Computed values

IrCo(10-11) (R-3m, #166), 6.8 Å thin film / PBEsol / density of states N(E) averaged over approximately E<sub>F</sub> ± 0.2 eV: 1.262 states/eV per atom / spin polarization near the Fermi level: -24.41 % / max. atomic spin moment m<sub>s</sub>: 1.683 μ_B
Mg<sub>5</sub>Rh<sub>6</sub>P (C2/m, #12) / PBEsol+DMFT / largest long-lived d-shell local moment in the paramagnetic state: 0.051 μ_B / largest equal-time local magnetic moment of any d shell: 1.079 μ_B
Cu6Al (R-3m) / WC / density of states N(E) averaged over approximately E<sub>F</sub> ± 0.2 eV: 0.302 states/eV per atom
RbLiCl<sub>2</sub> (Cmcm, #63) / PBEsol / theoretical largest energy gap near the Fermi level: 5.125 eV / theoretical highest occupied to lowest unoccupied eigenvalue gap: 5.125 eV
ZrTi<sub>3</sub>Ge<sub>2</sub>(100) (I4mm, #107), 3.7 Å thin film / r2SCAN / density of states N(E) averaged over approximately E<sub>F</sub> ± 0.2 eV: 1.287 states/eV per atom
LaRhGe (C2/m), (001) surface, 20.7 Å film / r2SCAN / density of states N(E) averaged over approximately E<sub>F</sub> ± 0.2 eV: 0.473 states/eV per atom
RuCuAl<sub>4</sub> (I4/mmm, #139), neutral Al on the Ru site, 24-atom supercell, referenced to the pure elements / optB88-vdW / E<sub>f</sub>: 2.42 eV
YB<sub>4</sub> (yttrium tetraboride) (P4/mbm, #127), Cd dopant on an Y site, substituted fraction x = 1/8 / LDA / density of states N(E) averaged over approximately E<sub>F</sub> ± 0.4 eV: 0.127 states/eV per atom
Ba<sub>2</sub>SnBi<sub>2</sub>(001) (Immm, #71), 10.2 Å thin film / r2SCAN / average nearest-neighbour interatomic distance: 3.378 Å / separation of the film's two opposite outermost atomic planes: 9.179 Å / shortest nearest-neighbor distance: 3.255 Å
BaSn3 (P63/mmc) / r2SCAN / lattice parameter a: 7.367 Å / c-axis lattice parameter: 5.528 Å / ρ: 6.308 g/cm^3 / average nearest-neighbour interatomic distance: 3.207 Å / shortest nearest-neighbor distance: 3.043 Å [lab value: a = 7.242, c = 5.487 Å (hexagonal, single crystal, 300 K, single-crystal X-ray diffraction)]
BaPt<sub>3</sub>As (Cmcm, #63) / HSE06 / theoretical band-gap energy: 0.00 eV
K<sub>3</sub>NiO<sub>2</sub>(100) (P4<sub>2</sub>/mnm, #136), 12.0 Å thin film / PBEsol / net magnetic moment μ: 0.17 Bohr magnetons per atom
CoWP<sub>2</sub> (P6<sub>3</sub>/mmc, #194), Al dopant on a Co site, substituted fraction x = 1/8 / r2SCAN / density of states N(E) averaged over approximately E<sub>F</sub> ± 0.4 eV: 0.377 states/eV per atom
Ta<sub>3</sub>W<sub>2</sub>Mo<sub>3</sub>(010) (Immm, #71), 9.0 Å thin film / HSE06 (remark: doubtful) / density of states N(E) averaged over approximately E<sub>F</sub> ± 0.2 eV: 0.440 states/eV per atom
Zn<sub>8</sub>STe<sub>7</sub> (R3m, #160), neutral vacant Te site (site 5 of 7), 48-atom supercell, referenced to the pure elements / LDA (remark: doubtful: it includes the strain energy of another functional's geometry) / E<sub>f</sub>: 3.91 eV
Ti<sub>2</sub>FeRh<sub>5</sub>B<sub>2</sub> (P4/mbm, #127), neutral vacant Rh site (4-fold site), calculated in a cell of 40 atoms / r2SCAN / max. atomic spin moment m<sub>s</sub>: 3.422 μ_B